With PET-MAD-S 1.6+D3(BJ) (machine-learned potential), we obtain for AsSbSeTe2 (space group R3m, #160) a GH of 16.94 GPa, an E_VRH of 42.86 GPa, a second-order elastic constant C11 of 70.27 GPa, a second-order elastic constant C12 of 21.21 GPa, a second-order elastic constant C13 of 19.19 GPa and a second-order elastic constant C33 of 33.16 GPa.
With PET-OMat-S (machine-learned potential), we obtain for ordered Sn0.4Ge0.6S (space group C2/m, #12) a GH of 29.96 GPa and an E_VRH of 73.72 GPa.
With PET-OMat-S (machine-learned potential), we obtain for Fe2CoNiB4 (space group Pm, #6) a GH of 136.6 GPa and an E_VRH of 350.5 GPa.
With DFT-PBE, we obtain for ordered Cd0.5Zn0.5Se (space group R3m, #160) a GH of 19.46 GPa, an E_VRH of 51.58 GPa, a second-order elastic constant C11 of 77.39 GPa, a second-order elastic constant C12 of 34.50 GPa and a second-order elastic constant C13 of 31.99 GPa.
Calculations on ordered CuS0.8Se0.2 (space group R3m, #160) with PET-MAD-S 1.6 (machine-learned potential) yield a GH of 21.15 GPa, an E_VRH of 58.83 GPa, a second-order elastic constant C11 of 116.3 GPa, a second-order elastic constant C12 of 76.35 GPa, a second-order elastic constant C13 of 72.84 GPa and a second-order elastic constant C33 of 135.2 GPa.
With PET-OMat-S (machine-learned potential), we obtain for In7GaNSb7 (space group Cm) a GH of 17.75 GPa and an E_VRH of 46.11 GPa.
Calculations on GaAlBi2 (space group P-4m2) (on the lattice of GaAlSb2) with DFT-PBE (remark: doubtful) yield a GH of 17.29 GPa, an E_VRH of 47.19 GPa, a second-order elastic constant C11 of 83.24 GPa, a second-order elastic constant C12 of 42.36 GPa, a second-order elastic constant C13 of 49.36 GPa and a second-order elastic constant C33 of 75.90 GPa.
Calculations on MgNiF4 (space group Cmmm) with DFT-PBEsol yield a GH of 46.20 GPa, an E_VRH of 121.9 GPa, a largest on-site spin moment of 1.686 μB, a Poisson's ratio (Hill) of 0.319, a longitudinal sound velocity vl (polycrystalline) of 6.573 km/s and a vt (polycrystal) of 3.388 km/s.
With DFT-PBE, we obtain for ordered Sc0.5Ga0.5N (space group P3m1, #156) a GH of 58.45 GPa, an E_VRH of 154.7 GPa, a second-order elastic constant C11 of 242.9 GPa, a second-order elastic constant C12 of 106.5 GPa and a second-order elastic constant C13 of 105.6 GPa.
With MACE-MPA-0 (machine-learned potential), we obtain for Ti3NbB4 (space group Pm) a GH of 166.7 GPa and an E_VRH of 401.9 GPa.
With RPBE, we obtain for ordered ZnS0.5Se0.5 (space group P-4m2, #115) a GH of 24.23 GPa, an E_VRH of 63.89 GPa, a second-order elastic constant C11 of 101.4 GPa, a second-order elastic constant C12 of 29.54 GPa and a second-order elastic constant C13 of 48.08 GPa.
With PET-OMat-S (machine-learned potential), we obtain for ZrNi6Ge3Si3 (space group P-6m2, #187) a GH of 69.00 GPa, an E_VRH of 180.4 GPa, a second-order elastic constant C11 of 223.2 GPa, a second-order elastic constant C12 of 112.5 GPa, a second-order elastic constant C13 of 99.01 GPa and a second-order elastic constant C33 of 359.1 GPa.
With PET-OMAD-S (machine-learned potential), we obtain for TiNbGe2Si2 (space group F222, #22) a GH of 105.1 GPa, an E_VRH of 252.9 GPa, a Poisson's ratio (Hill) of 0.203, a longitudinal sound velocity vl (polycrystalline) of 6.661 km/s, a vt (polycrystal) of 4.065 km/s and a ΘD (elastic) of 543.3 K.
Calculations on YNb (space group P-6m2, #187) with PET-OMAD-S (machine-learned potential) yield a GH of 13.44 GPa, an E_VRH of 38.26 GPa, a second-order elastic constant C11 of 96.61 GPa, a second-order elastic constant C12 of 87.25 GPa, a second-order elastic constant C13 of 59.90 GPa and a second-order elastic constant C33 of 147.0 GPa.
With MACE-MPA-0 (machine-learned potential), we obtain for HfV2Si3C6 (space group P31m, #157) a GH of 79.92 GPa, an E_VRH of 210.2 GPa, a second-order elastic constant C11 of 321.2 GPa, a second-order elastic constant C12 of 138.9 GPa, a second-order elastic constant C13 of 135.5 GPa and a second-order elastic constant C33 of 255.4 GPa.
Calculations on SiSn (space group P63/mmc) with SevenNet-l3i5 (machine-learned potential) yield a GH of 12.42 GPa, an E_VRH of 34.42 GPa, a second-order elastic constant C11 of 51.15 GPa, a second-order elastic constant C12 of 42.36 GPa, a second-order elastic constant C13 of 50.56 GPa and a second-order elastic constant C33 of 95.92 GPa.
With DFT (r2SCAN), we obtain for wurtzite BeS (space group P63mc) a GH of 68.07 GPa, an E_VRH of 165.5 GPa, a second-order elastic constant C11 of 194.8 GPa, a second-order elastic constant C12 of 56.08 GPa and a second-order elastic constant C13 of 36.75 GPa.
Calculations on ordered CdTe0.25Se0.75 (space group P-43m, #215) (on the lattice of Hg4TeSe3) with DFT-PBEsol yield a GH of 15.52 GPa, an E_VRH of 41.66 GPa, a second-order elastic constant C11 of 56.68 GPa, a second-order elastic constant C12 of 37.74 GPa and a second-order elastic constant C44 of 21.60 GPa.
Calculations on Sn2Te2SeS (space group Pm) with PET-MAD-S 1.6 (machine-learned potential) yield a GH of 10.46 GPa, an E_VRH of 27.11 GPa, a Poisson's ratio (Hill) of 0.296, a longitudinal sound velocity vl (polycrystalline) of 2.528 km/s, a vt (polycrystal) of 1.361 km/s and a ΘD (elastic) of 146.3 K.
With SevenNet-l3i5 (machine-learned potential), we obtain for Ba3Zr2SnO9 (space group Cmmm) a GH of 88.57 GPa, an E_VRH of 221.2 GPa, a Poisson's ratio (Hill) of 0.249, a longitudinal sound velocity vl (polycrystalline) of 6.505 km/s, a vt (polycrystal) of 3.761 km/s and a ΘD (elastic) of 502.3 K.
With PET-OMat-S (machine-learned potential), we obtain for RuCoPd2Si8 (space group P2/m, #10) (remark: doubtful: it relaxed to a cell whose proportions differ from the given one's by over 8%) a GH of 38.25 GPa and an E_VRH of 105.1 GPa.
In experiments on AlN (P63mc), the shear modulus is 127 GPa (typical polycrystalline ceramic, density 3.23 g/cm3), the Young's modulus is 320 GPa (ceramic), the C11 is 410.5 GPa (single crystal, 300 K), the C12 is 148.5 GPa (single crystal, 300 K) and the C13 is 98.9 GPa (single crystal, ultrasonic pulse-echo). With DFT (LDA), we obtain for wurtzite AlN a GH of 123.2 GPa, an E_VRH of 308.0 GPa, a second-order elastic constant C11 of 387.2 GPa, a second-order elastic constant C12 of 139.3 GPa and a second-order elastic constant C13 of 106.0 GPa.
Calculations on Sn3As4 (space group P63/m) with PET-MAD-S 1.6 (machine-learned potential) yield a GH of 12.95 GPa, an E_VRH of 34.62 GPa, a second-order elastic constant C11 of 50.97 GPa, a second-order elastic constant C12 of 29.27 GPa, a second-order elastic constant C13 of 24.38 GPa and a second-order elastic constant C33 of 61.67 GPa.
With MACE-MPA-0 (machine-learned potential), we obtain for Na2SrSnO4 (space group P-6m2, #187) a GH of 16.89 GPa, an E_VRH of 46.42 GPa, a second-order elastic constant C11 of 78.87 GPa, a second-order elastic constant C12 of 74.06 GPa, a second-order elastic constant C13 of 26.97 GPa and a second-order elastic constant C33 of 141.7 GPa.